Experiment gives undoped CuCNS (P63mc) a band gap of 3.6 eV. When a Ni substitutional on Cu (Ni<sub>Cu</sub>) in hexagonal beta-CuCNS (1 of 8 replaced) is calculated with HSE06 (remark: doubtful), the calculated maximum bandgap in the neighbourhood of the Fermi energy is 1.280 eV.

When the (100) surface of PtPb2 [I4/mcm] (7.0 Å film) is calculated with AM05 (remark: doubtful), the density of states N(E) averaged over approximately E<sub>F</sub> ± 0.2 eV is 0.443 states/eV per atom.

We ran r2SCAN+D4+SOC on monoclinic In<sub>3</sub>GaTe<sub>2</sub>Se<sub>2</sub> [#6] and found that its V/N is 31.9 Å^3/atom.

When tetragonal IrRh<sub>2</sub>Ni<sub>2</sub>Al<sub>5</sub> intermetallic [#123] is calculated with PBEsol, the density of states N(E) averaged over approximately E<sub>F</sub> ± 0.2 eV is 0.418 states/eV per atom, the G<sub>H</sub> is 86.45 GPa, the Hill Young's modulus E<sub>H</sub> is 227.1 GPa, the elastic stiffness c11 is 291.4 GPa, the elastic stiffness c12 is 145.1 GPa and the elastic stiffness c13 is 177.4 GPa.

When a (100)-oriented slab of scandium cobalt carbide ScCoC<sub>2</sub> (ca. 12 Å thick) is calculated with GAM, the calculated band gap is 0.00 eV.

When InCuGa2O4 [C2/m] is calculated with PBEsol, the density of states N(E) averaged over approximately E<sub>F</sub> ± 0.4 eV is 0.117 states/eV per atom.

When a Cu substitutional on Zn (Cu<sub>Zn</sub>) (site 1 of 2) in β-zinc diphosphide (1 of 8 replaced) is calculated with r2SCAN, the a-axis lattice constant is 8.861 Å, the unit-cell edge length b is 7.272 Å, the unit-cell parameter c is 7.358 Å, the average distance from the dopant site to its 4 nearest neighbors is 2.265 Å and the ΔV<sub>atom</sub>/V<sub>atom</sub> is -1.567 %.

When a (11-20) slab of trigonal zirconium oxide Zr<sub>2</sub>O [#164] (t<sub>film</sub> = 6.5 Å) is calculated with HSE06, the calculated band gap is 0.00 eV.

We ran r2SCAN+rVV10 on a (101) slab of tetragonal Zr<sub>3</sub>Fe<sub>2</sub>Cu intermetallic [#123] (t<sub>film</sub> = 8.9 Å) and found that its surface energy γ is 2.56 J m⁻².

When a (110) slab of monoclinic vanadium aluminum germanide V<sub>8</sub>AlGe<sub>2</sub> [#12] (t<sub>film</sub> = 7.9 Å) is calculated with HSE06, the calculated band gap is 0.00 eV.

We ran MS1 on TaNbCo6 [P4/mmm] (remark: doubtful: it includes the strain energy of another functional's geometry) and found that its alloy formation enthalpy from the Pm-3m parent compounds TaCo<sub>3</sub> and NbCo<sub>3</sub> is 0.614 meV atom⁻¹.

We ran r2SCAN+D3(BJ) on a neutral H interstitial in TaVSi [P-62m] (27-atom cell, from the pure elements) (remark: doubtful: it includes the strain energy of another functional's geometry) and found that its E<sub>f</sub> is 0.20 eV.

When monoclinic Ni<sub>3</sub>AlAg<sub>2</sub>Cu<sub>9</sub> intermetallic [#8] is calculated with LDA (remark: doubtful: it includes the strain energy of another functional's geometry), the E<sub>f</sub> is 0.05 eV atom⁻¹.

We ran HSE12 on trigonal zinc hafnium nitride ZnHfN<sub>2</sub> [#156] and found that its calculated band gap is 3.74 eV.

When a P substitutional on B (P<sub>B</sub>) (site 1 of 5) in monoclinic magnesium heptaboride [#12] (1 of 56 replaced) is calculated with LDA (remark: doubtful: it includes the strain energy of another functional's geometry), the substitution energy is 3.26 eV.

We ran r2SCAN on a Br substitutional on B (Br<sub>B</sub>) in B27-titanium monoboride (1 of 16 replaced) and found that its a-axis lattice constant is 6.157 Å, its unit-cell edge length b is 3.087 Å, its unit-cell parameter c is 4.596 Å, its average distance from the dopant site to its 2 nearest neighbors is 2.308 Å and its ΔV<sub>atom</sub>/V<sub>atom</sub> is 3.058 %.

When trigonal Sr<sub>3</sub>SeS<sub>2</sub> [#164] is calculated with PBEsol (remark: doubtful: it relaxed to a cell whose proportions differ from the given one's by over 8%), the direction-averaged hole mass m<sub>h</sub> (harmonic mean) is 0.510 m0.

As measured, undoped InSb (zincblende, F-43m) has a band gap of 0.18 eV (298 K). We ran r2SCAN on a Mo substitutional on In (Mo<sub>In</sub>) in zinc-blende indium(III) antimonide [#216] (1 of 16 replaced) and found that its calculated maximum bandgap in the neighbourhood of the Fermi energy is 0.310 eV and its calculated energy gap between occupied and unoccupied states is 0.000 eV.

Measurements on SrZnO2 (Pnma) find a band gap of 3.95 eV (nanostructure, optical absorption edge). We ran HSE06 on a (100) slab of orthorhombic strontium zincate [#62] (t<sub>film</sub> = 8.7 Å) (remark: doubtful: the cells may differ in a second way, such as a distortion that only some of them made, so their differences needn't come from the stated change) and found that its calculated band gap is 2.66 eV.

When neutral antisite Rh on the Nb sublattice (Rh<sub>Nb</sub>) (next to 2 Nb, 2 Rh and 4 Ta) in tetragonal Ta<sub>2</sub>Nb<sub>5</sub>Rh intermetallic [#139] (32-atom cell, chemical potentials of the pure elements) is calculated with PBEsol, the E<sub>f</sub> is -0.42 eV.

We ran vdW-DF-C09 on a (10-10) slab of rhombohedral lanthanum yttrium phosphide LaYP<sub>2</sub> [#166] (t<sub>film</sub> = 10.6 Å) and found that its EA is 3.18 eV.

We ran HISS on a (10-11) slab of hexagonal yttrium nickel germanide YNi<sub>6</sub>Ge<sub>6</sub> [#191] (t<sub>film</sub> = 7.7 Å) and found that its work function Φ is 4.76 eV.

When a (10-10)-oriented slab of TiV<sub>2</sub> intermetallic (ca. 13 Å thick) is calculated with HSE06, the calculated band gap is 0.00 eV.

When a Pt substitutional on Nb (Pt<sub>Nb</sub>) in cubic Nb<sub>3</sub>Au intermetallic [#223] (1 of 24 replaced) is calculated with r2SCAN, the a-axis lattice constant is 5.207 Å, the average distance from the dopant site to its 14 nearest neighbors is 3.013 Å and the ΔV<sub>atom</sub>/V<sub>atom</sub> is -0.576 %.